TaIr2Cu (I4/mmm), -0.8% biaxial strain in the (001) plane; OFR2; mean atomic volume: 14.3 Å3/atom
K2Cd2SnTe4 (C2/m); r²SCAN+SOC; mean atomic volume: 35.3 Å3/atom
InGa5Sb6 (P31m); PET-OMAD-S (machine-learned potential); mean atomic volume: 29.5 Å3/atom
cubic perovskite CsCdCl3; r²SCAN; mean atomic volume: 29.1 Å3/atom [experiment: volume 28.12 Å³/atom (diffraction)]
Ba2IrNiO6 (Fm-3m), biaxial ε_∥ = +2%, (001) plane; PET-OMat-S (machine-learned potential); mean atomic volume: 13.9 Å3/atom
PbSnS2 (R-3m), +0.5% biaxial strain in the (0001) plane; r²SCAN; mean atomic volume: 25.7 Å3/atom
Y2RuSi (P4/mmm); MACE-MPA-0 (machine-learned potential); mean atomic volume: 20.9 Å3/atom
BeZnSe2 (Cm); PET-MAD-S 1.6+D3(BJ) (machine-learned potential); mean atomic volume: 19.4 Å3/atom